Simulation summary

Formula, Symmetry, Case, expt., Method, Result
rhombohedral Ba2ScWO6, R-3m, -, -, r2SCAN+U, atomic volume 13.8 Å3/atom
rhombohedral Y13Rh4Sb9Te4, R3, -, -, r2SCAN, ρ 6.34 g/cm³; signed distance to the hull of all other phases (positive above) 21 meV per atom; atomisation energy per atom 4.91 eV atom⁻¹; total DOS at the Fermi energy 0.13 per eV per atom
rhombohedral caesium hexafluorotantalate (CsTaF6), R-3, -, -, HSE06, calculated energy gap 8.69 eV
tetragonal potassium trifluoromanganate (KMnF3), I4/mcm, -, "KMnF3 (Pm-3m): volume = 14.66 Å³/atom (190 K, diffraction)", r2SCAN, atomic volume 14.6 Å3/atom
rhombohedral Li2Pd2Sn, R3m, -, -, r2SCAN, atomic volume 15.3 Å3/atom
manganese(II) aluminate spinel, Fd-3m, start: r²SCAN, -, G0W0 from r2SCAN, r2SCAN+G0W0 band gap 5.31 eV; G0W0/r2SCAN lowest spin-allowed direct bandgap 5.31 eV; exchange splitting of the conduction band minimum from G0W0 on top of r2SCAN 0.00 eV; spin splitting ΔE_VBM (G₀W₀/r²SCAN) 0.00 eV
LuNbOs2, P4/mmm, -, -, r2SCAN, formation energy -0.39 eV atom⁻¹
tetragonal MgFeGaS4, I-4, -, -, r2SCAN, atomic volume 22.3 Å3/atom
orthorhombic TlAgCa2O4, Cmmm, -, -, r2SCAN, atomic volume 13.9 Å3/atom
orthorhombic potassium tetrafluoroferrate(III) (KFeF4), Pmm2, -, KFeF4 (Pmn21): volume = 15.11 Å³/atom (diffraction), PBE, atomic volume 16.1 Å3/atom
tetragonal yttrium oxide bromide (YOBr), P4/nmm, -, -, r2SCAN, incompressibility 31 GPa
orthorhombic YMnFeO4, Imma, -, -, r2SCAN, atomic volume 12.5 Å3/atom
Ag2RuO2(AsO4), P-1, -, -, PBEsol, largest site-resolved magnetic moment 0.76 μB; saturation magnetisation μ_0M_s 0.00 T; energy of the lowest non-ferromagnetic order relative to the ferromagnetic state -16 meV per magnetic atom
rhombohedral Tm2Pd3PtSn2, R3m, -, -, PBE, signed distance to the hull of all other phases (positive above) 17 meV per atom
orthorhombic Na2GeOS2, Cmc2_1, -, -, r2SCAN, atomic volume 20.8 Å3/atom
tetragonal barium tetrafluoroborate (Ba(BF4)2), P422, -, -, r2SCAN, ρ 3.12 g/cm³; signed distance to the hull of all other phases (positive above) 75 meV per atom; atomisation energy per atom 5.38 eV atom⁻¹
Pb2NiWO6, Fm-3m, -, -, r2SCAN+U, maximum spin polarization of the current over all directions 0.0 %; maximal altermagnetic spin-splitting energy 0.00 eV; mean altermagnetic spin-splitting energy ⟨ΔE⟩ 0.000 eV
LiMn6Ge4Bi2, P6/mmm, -, -, r2SCAN, formation energy 0.01 eV atom⁻¹
rhombohedral LuAuO2, R-3m, -, -, r2SCAN, atomic volume 15.6 Å3/atom
tetragonal K2BeSnTe4, I-42m, -, -, HSE06, calculated Eg (direct) 1.68 eV
hexagonal sodium lithium carbonate (NaLiCO3), P-6, -, "NaLiCO3 (P1): volume = 10.78 Å³/atom (295 K, diffraction)", r2SCAN, atomic volume 10.7 Å3/atom
tetragonal Mn2RuPt, I4/mmm, -, -, r2SCAN, largest site-resolved magnetic moment 3.57 μB; saturation magnetisation μ_0M_s 0.00 T; magnitude of the spin polarization at the Fermi level 0.0 %; energy of the lowest non-ferromagnetic order relative to the ferromagnetic state -68.2 meV per magnetic atom
Li2FeH7, Fmm2, -, -, r2SCAN, calculated energy gap 1.05 eV
rhombohedral Sc6WO12, R-3, -, volume = 11.66 Å³/atom (diffraction), r2SCAN, atomic volume 11.3 Å3/atom